First-principles data

r2SCAN+SOC run on CsZnAs (C2/m), (010) surface, 10.4 Å film finished: computed band gap = 1.36 eV
r²SCAN run on B2 CuPd finished: lattice parameter along the a axis = 2.980 Å [expt.: a = 2.978 Å (polycrystal, X-ray diffraction)]
SOGGA11 run on In2Sc3Y3N8 (Pm, no. 6), Sc_i^{×}, 32-atom supercell, referenced to the pure elements (remark: doubtful: it includes the strain energy of another functional's geometry) finished: formation energy E_f = 5.71 eV
HSE run on Si7C3 (Cm, no. 8), Al_Si (site 4 of 7), 1 of 21 replaced finished: substitution energy = -0.34 eV
r²SCAN run on AlHgCdAgTe4 (I-4, no. 82) finished: mean atomic volume = 33.0 A^3/atom
AM05 run on Mo3Ta2(0001) surface (R-3m, no. 166), t_film = 9.3 Å finished: electronic density of states near the Fermi level (within about 0.2 eV) = 1.098 states/eV per atom
r2SCAN+D4 run on GaCuMg6O8 (P4/mmm, no. 123), Cu_Mg^{×} (site 1 of 3), 32 atoms per supercell finished: electronic density of states near the Fermi level (within about 0.4 eV) = 0.192 states/eV per atom
HSEsol run on InAl3N2P2 (P3m1), (11-20) surface, 7.0 Å film finished: electron affinity (EA) = 3.84 eV
HSE run on Al5Ga2InN8 (Pmm2, no. 25), V_Al^{×} (site 4 of 4), 32-atom supercell, referenced to the pure elements (remark: doubtful: it includes the strain energy of another functional's geometry) finished: formation energy E_f = 9.09 eV
GGA-PBEsol run on VTaO5 (Pnma, no. 62), Pd_V, 1 of 4 replaced (remark: doubtful: the moment doesn't fit the electron count, so bands are partly filled on this k-mesh) finished: net spin magnetisation per cell = 1.5 Bohr magnetons, max. atomic spin moment ms = 0.462 Bohr magnetons
N12 run on Ni2La3Ge2(100) surface (Immm, no. 71), t_film = 8.5 Å finished: electronic density of states near the Fermi level (within about 0.2 eV) = 0.993 states/eV per atom
GGA-PBEsol run on In4NP3(11-20) surface (P3m1, no. 156), t_film = 6.0 Å finished: computed band gap = 0.86 eV